Calculated properties

When tetragonal Sc3Zn in I4/mmm is calculated with PET-OMat-S (machine-learned potential) (remark: doubtful: the cell is unstable against strain in DFT), the elastic constant C11 is 53.51 GPa, the elastic constant C12 is 74.16 GPa, the elastic constant C13 is 56.33 GPa, the elastic constant C33 is 72.56 GPa and the elastic constant C44 is 40.03 GPa.
We ran PBEsol on cubic LiPbIrH6 in F-43m (remark: doubtful: the cell is unstable against strain in DFT) and found that its elastic constant C11 is 74.66 GPa, its elastic constant C12 is 31.03 GPa and its elastic constant C44 is -10.72 GPa.
When cubic Sn3AuN in Pm-3m is calculated with HSE06, the elastic constant C11 is 71.01 GPa, the elastic constant C12 is 73.57 GPa and the elastic constant C44 is 5.67 GPa.
When Ni4AuSn3 in P4/mmm is calculated with SevenNet-l3i5 (machine-learned potential), the elastic constant C11 is 130.8 GPa, the elastic constant C12 is 99.26 GPa, the elastic constant C13 is 109.9 GPa, the elastic constant C33 is 133.1 GPa and the elastic constant C44 is 13.19 GPa.
We ran PBEsol on hexagonal Mg3Pt2CuGa3 in P-62m (remark: doubtful: the cell is unstable against strain in DFT) and found that its elastic constant C11 is 136.4 GPa, its elastic constant C12 is 87.60 GPa, its elastic constant C13 is 107.1 GPa, its elastic constant C33 is 48.97 GPa and its elastic constant C44 is 60.37 GPa.
We ran MACE-MPA-0 (machine-learned potential) on tetragonal SrLiO2 in P4/mmm (remark: doubtful: the cell is unstable against strain in DFT) and found that its elastic constant C11 is 139.3 GPa, its elastic constant C12 is 52.34 GPa, its elastic constant C13 is 39.27 GPa, its elastic constant C33 is 160.4 GPa and its elastic constant C44 is 29.17 GPa.
We ran PBEsol on tetragonal Zr4C3N in P4/mmm (remark: doubtful: two programs disagree under PBEsol) and found that its elastic constant C11 is 475.4 GPa and its elastic constant C33 is 510.6 GPa.
When rhombohedral VTaC in R3m is calculated with HSE06 (remark: doubtful: the cell is unstable against strain in DFT), the elastic constant C11 is 344.3 GPa, the elastic constant C12 is 191.1 GPa, the elastic constant C13 is 181.7 GPa, the elastic constant C33 is 352.6 GPa and the elastic constant C44 is -202.6 GPa.
When tetragonal TiVSi in P4/nmm is calculated with N12 (remark: doubtful: the cell is unstable against strain in DFT), the elastic constant C11 is 208.6 GPa, the elastic constant C12 is 212.1 GPa, the elastic constant C13 is 95.42 GPa, the elastic constant C33 is 375.3 GPa and the elastic constant C44 is 109.1 GPa.
We ran SevenNet-l3i5 (machine-learned potential) on Rh2AgGa3 in P4/mmm (remark: doubtful: it relaxed to a cell whose proportions differ from the given one's by over 8%) and found that its elastic constant C11 is 151.5 GPa, its elastic constant C12 is 124.0 GPa, its elastic constant C13 is 124.2 GPa, its elastic constant C33 is 162.3 GPa and its elastic constant C44 is -36.85 GPa.
We ran MACE-MPA-0 (machine-learned potential) on rhombohedral AgYSSe in R3m and found that its elastic constant C11 is 90.08 GPa, its elastic constant C12 is 38.14 GPa, its elastic constant C13 is 32.37 GPa, its elastic constant C33 is 55.72 GPa and its elastic constant C44 is 0.29 GPa.
We ran EAM (force field) on trigonal MgPd3Au2 in P-3m1 and found that its elastic constant C11 is 225.1 GPa, its elastic constant C12 is 131.2 GPa, its elastic constant C13 is 100.3 GPa, its elastic constant C33 is 212.7 GPa and its elastic constant C44 is 19.86 GPa.
We ran PBEsol on tetragonal TaWGe in P4/nmm (remark: doubtful: the cell is unstable against strain in DFT) and found that its elastic constant C11 is 215.5 GPa, its elastic constant C12 is 300.1 GPa, its elastic constant C13 is 145.1 GPa, its elastic constant C33 is 439.5 GPa and its elastic constant C44 is 52.79 GPa.
We ran PBEsol on hexagonal CsBrF2 in P63/mmc and found that its elastic constant C11 is 19.55 GPa, its elastic constant C12 is 11.73 GPa, its elastic constant C13 is 11.06 GPa, its elastic constant C33 is 15.35 GPa and its elastic constant C44 is -0.87 GPa.
We ran PET-OMAD-S (machine-learned potential) on rhombohedral Pb3HgSnTe5 in R3m and found that its elastic constant C11 is 47.60 GPa, its elastic constant C12 is 42.84 GPa, its elastic constant C13 is 34.78 GPa, its elastic constant C33 is 54.52 GPa and its elastic constant C44 is 2.32 GPa.
When rhombohedral RbAgF2 in R-3m is calculated with PET-MAD-S 1.6+D3(BJ) (machine-learned potential), the elastic constant C11 is 15.89 GPa, the elastic constant C12 is 16.44 GPa, the elastic constant C13 is 28.29 GPa, the elastic constant C33 is 83.79 GPa and the elastic constant C44 is -1.83 GPa.
We ran PET-OMAD-S (machine-learned potential) on hexagonal trititanium aluminide (Ti3Al) in P63/mmc and found that its elastic constant C11 is -842.8 GPa, its elastic constant C12 is 1099 GPa, its elastic constant C13 is 72.18 GPa, its elastic constant C33 is 187.7 GPa and its elastic constant C44 is 6.62 GPa. When Ti3Al (P63/mmc) is measured, the C11 is 176.2 GPa, the C12 is 87.8 GPa, the C13 is 61.2 GPa, the C33 is 218.7 GPa and the C44 is 64.1 GPa (single crystal, rectangular parallelepiped resonance).
We ran PET-MAD-S 1.6 (machine-learned potential) on tetragonal Li2GaF5 in P4/mmm (remark: doubtful: the cell is unstable against strain in DFT) and found that its elastic constant C11 is 73.38 GPa, its elastic constant C12 is 4.29 GPa, its elastic constant C13 is 7.87 GPa, its elastic constant C33 is 170.7 GPa and its elastic constant C44 is -83.38 GPa.
We ran PET-MAD-S 1.6 (machine-learned potential) on trigonal PdAuAgSn2 in P3m1 and found that its elastic constant C11 is 92.30 GPa, its elastic constant C12 is 98.12 GPa, its elastic constant C13 is 70.50 GPa, its elastic constant C33 is 117.5 GPa and its elastic constant C44 is 4.35 GPa.
When trigonal AgCuAl in P-3m1 is calculated with SevenNet-0 (machine-learned potential), the elastic constant C11 is 147.5 GPa, the elastic constant C12 is 117.7 GPa, the elastic constant C13 is 84.47 GPa, the elastic constant C33 is 162.6 GPa and the elastic constant C44 is 1.80 GPa.
When cubic ZnPt in Pm-3m is calculated with PET-OMAD-S (machine-learned potential) (remark: doubtful: the cell is unstable against strain in DFT), the elastic constant C11 is 136.2 GPa, the elastic constant C12 is 202.5 GPa and the elastic constant C44 is 90.41 GPa.
When tetragonal LuYInGa in P4mm is calculated with PBEsol, the elastic constant C11 is 92.01 GPa, the elastic constant C12 is 39.26 GPa, the elastic constant C13 is 71.02 GPa, the elastic constant C33 is 72.68 GPa, the elastic constant C44 is 48.74 GPa and the polarization-averaged intraband plasma energy is 4.300 eV.
When rhombohedral Sn3H12GaN in R3m is calculated with rVV10 (remark: doubtful: the cell is unstable against strain in DFT), the elastic constant C11 is 12.04 GPa, the elastic constant C12 is 9.06 GPa, the elastic constant C13 is 7.10 GPa, the elastic constant C33 is 18.58 GPa and the elastic constant C44 is 2.68 GPa.
We ran PET-OMat-S (machine-learned potential) on tetragonal HfNbIn in I4mm (remark: doubtful: the cell is unstable against strain in DFT) and found that its elastic constant C11 is 135.3 GPa, its elastic constant C12 is 140.2 GPa, its elastic constant C13 is 84.01 GPa, its elastic constant C33 is 158.2 GPa and its elastic constant C44 is 76.09 GPa.